We ran r2SCAN on WSi2 in P2/m and found that its atomic volume is 13.4 Å³/atom. As measured, WSi2 (I4/mmm) has a volume of 13.48 Å³/atom (diffraction).

We ran r²SCAN+rVV10 on As2Te2Se in P21/c and found that its atomic volume is 29.7 Å³/atom.

We ran r²SCAN+U on Cu3Ta7O19 in C2 and found that its atomic volume is 11.9 Å³/atom.

When K4MgS3 in C2/m is calculated with HSE06, the atomic volume is 29.3 Å³/atom.